Simulation summary

Q: What does PET-MAD-S 1.6 (machine-learned potential) give for SnSiGe2 (space group I-42d) (-2% biaxial strain in the (001) plane) (remark: without LO-TO splitting)?
A: The ω_max(Γ) is 397 cm⁻¹.

Task: estimate the GGA-PBEsol result for Zn3SeTe2 (space group P3m1) (remark: without LO-TO splitting).
Answer: ω_max(Γ) 228 cm⁻¹

Task: estimate the GGA-PBE result for sodium ferrate (Na2FeO4) (space group Cmcm) (remark: without LO-TO splitting).
Answer: ω_max(Γ) 874 cm⁻¹

Q: What does GGA-PBEsol give for sodium arsenide (Na3As) (space group Fm-3m) (-1.5% [110] uniaxial strain, lateral dimensions fixed) (remark: without LO-TO splitting)?
A: The ω_max(Γ) is 187 cm⁻¹.

Task: estimate the SevenNet-0 (machine-learned potential) result for LaAuSi (space group I41md) (remark: without LO-TO splitting).
Answer: ω_max(Γ) 284 cm⁻¹

Task: estimate the PET-OMat-S (machine-learned potential) result for Zn3S2Te (space group P3m1) (remark: without LO-TO splitting).
Answer: ω_max(Γ) 312 cm⁻¹

Q: What does SevenNet-l3i5 (machine-learned potential) give for SnGePbSiO8 (space group Imm2) (remark: without LO-TO splitting)?
A: The ω_max(Γ) is 746 cm⁻¹.

Q: What does r²SCAN give for ZrVMo2 (space group P2/m) (remark: without LO-TO splitting)?
A: The ω_max(Γ) is 269 cm⁻¹.

Q: What does MACE-MPA-0 (machine-learned potential) give for MgCd3Zn3O7 (space group Cm) (remark: without LO-TO splitting)?
A: The ω_max(Γ) is 513 cm⁻¹.

Task: estimate the PET-OMat-S (machine-learned potential) result for Cd3Ag2Cu7 (space group P-4m2) (remark: without LO-TO splitting).
Answer: ω_max(Γ) 192 cm⁻¹

Task: estimate the GGA-PBEsol result for zinc-blende CdTe (space group F-43m) (+1% uniaxial strain along [111]) (remark: without LO-TO splitting).
Answer: ω_max(Γ) 141 cm⁻¹
Experiment gives unstrained CdTe (F-43m) a highest zone-centre phonon of 141 cm⁻¹ (Raman scattering).

Task: estimate the MACE-MPA-0 (machine-learned potential) result for Mg2CuZnO4 (space group Amm2) (remark: without LO-TO splitting).
Answer: ω_max(Γ) 551 cm⁻¹